Simulation summary

Calculations on the neutral F interstitial in Ge3N4 (space group I-43d) (28-atom supercell) with HSE06 yield a calculated widest gap near the Fermi level of 2.608 eV, a calculated gap between filled and empty levels of 0.000 eV, a net spin moment of the cell of 1 μB and a largest spin moment on one atom of 0.116 μB.
With HSE06@PBE, we obtain for a neutral Si-on-C antisite defect (site 1 of 2) in Si6Sn3GeC2 (space group P3) (36-atom supercell) a calculated widest gap near the Fermi level of 0.808 eV and a calculated gap between filled and empty levels of 0.808 eV.
Calculations on Sn3Ge2SiN8 (space group Pm) with PBEsol0 yield a calculated widest gap near the Fermi level of 3.090 eV and a calculated gap between filled and empty levels of 3.090 eV.
Calculations on a neutral native S interstitial in MgCd2ZnS4 (space group Pm) ((001) biaxial strain ε = -1.2% (a {10-10} plane of the underlying hexagonal structure), 32 atoms per cell) with r2SCAN yield a calculated widest gap near the Fermi level of 2.274 eV and a calculated gap between filled and empty levels of 2.274 eV.
With HSE06, we obtain for a neutral Si monovacancy (site 2 of 2) in HfZrSi2O8 (space group I-4m2) (36-atom supercell) a calculated widest gap near the Fermi level of 3.210 eV, a calculated gap between filled and empty levels of 1.246 eV, a net spin moment of the cell of 4 μB and a largest spin moment on one atom of 0.751 μB.
Experimentally, Al0.5In0.5N (alloy, wurtzite, P63mc) has an optical gap of 2.56 eV (film, sputtered on sapphire, degenerate n-type 10^20-10^21 cm-3, Burstein-Moss shifted). Calculations on InAlN2 (space group R-3m) (ε_biaxial = -0.5%, strain plane (0001) in the ordered-cell basis) with HSE06@PBE yield a calculated widest gap near the Fermi level of 3.178 eV and a calculated gap between filled and empty levels of 3.178 eV.
Calculations on SnSi3C4 (space group P3m1) with LDA yield a calculated widest gap near the Fermi level of 1.029 eV and a calculated gap between filled and empty levels of 1.029 eV.
Calculations on a neutral O monovacancy (next to 1 Si) in Mg4GeSiO8 (space group I-4) (28-atom supercell) with HSE06@PBE yield a calculated widest gap near the Fermi level of 3.678 eV and a calculated gap between filled and empty levels of 3.678 eV.
Calculations on a neutral Sn-on-Ge antisite defect in SnGeO4 (space group Cmmm) (24-atom supercell) with PBE+D3(BJ) yield a calculated widest gap near the Fermi level of 1.081 eV and a calculated gap between filled and empty levels of 1.081 eV.
In experiments on MgZn3O4 (alloy, P63mc), the band gap is 3.83 eV (film, optical absorption). With PBEsol, we obtain for Li substituting for Mg (site 1 of 2) in MgZn3O4 (space group P3m1) (16.7% Li) a calculated widest gap near the Fermi level of 1.116 eV and a calculated gap between filled and empty levels of 0.000 eV.
In the lab, SiC (4H, P63mc) shows a band gap of 3.2 eV (indirect). Calculations on SiC (space group P3m1) with rSCAN yield a calculated widest gap near the Fermi level of 2.139 eV and a calculated gap between filled and empty levels of 2.139 eV.
Calculations on Nb on the Ti site in HfTiS4 (space group P-3m1) (1 of 4 replaced) with HSE06 (remark: doubtful) yield a calculated widest gap near the Fermi level of 0.418 eV, a net spin moment of the cell of 1 μB and a largest spin moment on one atom of 0.441 μB.
In the lab, WMoS4 (alloy, P63/mmc) shows a band gap of 1.4 eV (photoluminescence at ambient conditions). With PBE0@PBE, we obtain for WMoS4 (space group P-6m2) a calculated widest gap near the Fermi level of 1.943 eV and a calculated gap between filled and empty levels of 1.943 eV.
Calculations on a neutral Al monovacancy (site 4 of 5) in GaAl7N8 (space group Pmm2) (32-atom supercell) with PBEsol (remark: doubtful: the moment doesn't fit the electron count, so bands are partly filled on this k-mesh) yield a calculated widest gap near the Fermi level of 2.179 eV and a calculated gap between filled and empty levels of 0.000 eV.
Calculations on In2GaPAs2 (space group Imm2) with HSE03 yield a calculated widest gap near the Fermi level of 0.745 eV and a calculated gap between filled and empty levels of 0.745 eV.
In the lab, undoped ZrO2 (P21/c) shows a band gap of 5.5 eV. Calculations on Nb on the Zr site in monoclinic ZrO2 (space group P21/c) (1 of 8 replaced) with HSE06@PBE yield a calculated widest gap near the Fermi level of 3.761 eV, a calculated gap between filled and empty levels of 1.211 eV, a net spin moment of the cell of 1 μB and a largest spin moment on one atom of 0.628 μB.
Measurements on Ga2PAs (alloy, F-43m) find a band gap of 2.0 eV (300 K). With r2SCAN, we obtain for Ga2PAs (space group R3m) a calculated widest gap near the Fermi level of 1.484 eV and a calculated gap between filled and empty levels of 1.484 eV.
Calculations on Cu on the Cd site in Cd2HgF6 (space group P-3m1) (1 of 8 replaced) with HSE06 yield a calculated widest gap near the Fermi level of 3.747 eV, a calculated gap between filled and empty levels of 3.747 eV, a net spin moment of the cell of 1 μB and a largest spin moment on one atom of 0.848 μB.
As measured, ZnO (P63mc) has a band gap of 3.4 eV (0 K). Calculations on rock-salt ZnO with HSE06@PBE yield a calculated widest gap near the Fermi level of 2.467 eV and a calculated gap between filled and empty levels of 2.467 eV.
With r2SCAN, we obtain for a neutral Ca vacancy in calcite CaCO3 (space group R-3c) (40-atom cell) a calculated widest gap near the Fermi level of 5.636 eV and a calculated gap between filled and empty levels of 0.000 eV.
When Al0.5In0.5P (alloy, F-43m) is measured, the smallest direct gap is 2.69 eV (film, 5 K). Calculations on InAlP2 (space group P-4m2) with PBEsol+D3(BJ) yield a calculated widest gap near the Fermi level of 1.317 eV and a calculated gap between filled and empty levels of 1.317 eV.
Calculations on I on the Cl site (site 2 of 3) in K4NaCl5 (space group R-3m) (1 of 15 replaced) with r2SCAN yield a calculated widest gap near the Fermi level of 5.005 eV and a calculated gap between filled and empty levels of 5.005 eV.
When undoped AlP (F-43m) is measured, the band gap is 2.45 eV (300 K, indirect absorption edge). Calculations on As on the P site in wurtzite AlP (1 of 18 replaced) with HSE06@PBE yield a calculated widest gap near the Fermi level of 2.773 eV and a calculated gap between filled and empty levels of 2.773 eV.
With HSE06@PBE, we obtain for a neutral O monovacancy (next to 1 Ge) in Li2CdGeO4 (space group C2221) (32-atom supercell) a calculated widest gap near the Fermi level of 3.417 eV and a calculated gap between filled and empty levels of 3.417 eV.
With r2SCAN+rVV10, we obtain for B on the Si site (site 2 of 4) in Ge2Si (space group Pm) (1 of 8 replaced) a calculated widest gap near the Fermi level of 0.522 eV and a calculated gap between filled and empty levels of 0.000 eV.
When undoped CsBr (Pm-3m) is measured, the band gap is 7.3 eV. Calculations on a neutral native Br interstitial in CsBr (space group I4/mmm) (biaxially strained by -1.5% in the (001) plane, cell of 32 atoms) with HSE06 yield a calculated widest gap near the Fermi level of 4.143 eV, a calculated gap between filled and empty levels of 0.777 eV, a net spin moment of the cell of 1 μB and a largest spin moment on one atom of 0.414 μB.
Calculations on a neutral N monovacancy (next to 3 Sc and 3 Y) in YScAlN3 (space group P3m1) (24-atom supercell) with HSE06 (remark: doubtful) yield a calculated widest gap near the Fermi level of 0.590 eV, a net spin moment of the cell of 0.010 μB and a largest spin moment on one atom of 0.005 μB.
In experiments on unstrained MoTe2 (2H, P63/mmc), the band gap is 1.0 eV (indirect, bulk). Calculations on hexagonal MoTe2 (biaxially strained by +1% in the (0001) plane) with HSEsol yield a calculated widest gap near the Fermi level of 1.077 eV and a calculated gap between filled and empty levels of 1.077 eV.
Experimentally, Na3Bi (P63/mmc) has a band gap of 0.36 eV (film, 1 layer, 5 K, scanning tunnelling spectroscopy). With PBE0, we obtain for a neutral Bi monovacancy in cubic Na3Bi (32-atom supercell) (remark: doubtful: the k-mesh, or the interpolation on it, may be too coarse) a calculated widest gap near the Fermi level of 0.999 eV and a calculated gap between filled and empty levels of 0.999 eV.
Calculations on a neutral O vacancy (site 2 of 4) in Ti2GeSiO8 (space group C2) (24-atom cell) with HSEsol yield a calculated widest gap near the Fermi level of 4.068 eV and a calculated gap between filled and empty levels of 4.068 eV.
In experiments on Bi2GeO5 (orthorhombic, Cmc21), the optical gap is 3.35 eV (powder, nanostructure, from absorption edge near 370 nm, nanosheet microflowers, UV-vis diffuse reflectance). With HSE06, we obtain for a neutral O monovacancy (1-fold site) in Bi2GeO5 (space group Cmc21) (32-atom supercell) a calculated widest gap near the Fermi level of 3.403 eV and a calculated gap between filled and empty levels of 3.403 eV.
Calculations on a neutral Ga-on-In antisite defect (site 1 of 2) in In2AlGaO6 (space group R3) (40-atom supercell) with PBEsol+D3 yield a calculated widest gap near the Fermi level of 1.671 eV and a calculated gap between filled and empty levels of 1.671 eV.